crystal	symmetry	system	functional	result	measured
Pb2 S3 Sn1	#139	+0.75% strain applied along the [001] axis	GGA-PBE	mean transverse strain ε_trans -0.079 %	-
ordered Ta0.5Nb0.5N	#6	-	rev-vdW-DF2	DOS within ~0.4 eV of EF 0.136 states/eV per atom	-
Ba2 Nb1 O6 Y1	#225	+1.5% (110) biaxial strain	GGA-PBEsol	V/N 15.2 Å^3/atom	unstrained Ba2 Nb1 O6 Y1 (Fm-3m): volume = 14.99 Å³/atom (diffraction)
Ge1 O4 Zr1	#115	-	GGA-PBE	electron effective mass 0.25 m_0	-
cubic CsGeI3	Pm-3m	-	PBEsol+D3	calculated E_gap 0.44 eV	CsGeI3 (perovskite): band gap = 1.63 eV
ordered Mg0.25Cd0.5Hg0.25Te	#6	shear strain of +3.38% between the [010] and [100] directions	HSE06@PBE	calculated minimum direct energy gap 1.324 eV	-
As2 Cu1 Ni1 Sr1	#119	-	GGA-PBEsol	V/N 17.6 Å^3/atom	-
S1 Se1 W1	#160	-	GW (G₀W₀@PBE)	calculated E_gap 1.15 eV	S1 Se1 W1 (R3m): optical gap = 1.77 eV (film, 1 layer, 295 K, micro-photoluminescence peak)
chalcopyrite AgAlTe2	-	-0.8% (001) biaxial strain	GGA-PBE	lattice strain Δd/d0 of the (001) planes 1.036 %	-
ordered Ge0.5Si0.5O2	#65	fixed SnSiO4 cell	HSE03	calculated E_gap 2.68 eV	-
Eu1 Pd2 Si1	#62	-	PBE+U	formation enthalpy -0.75 eV atom⁻¹	-
Ga2 O5 Si1	#58	-0.5% (010) biaxial strain	SevenNet-l3i5+D3(BJ) (machine-learned potential)	V/N 11.8 Å^3/atom	-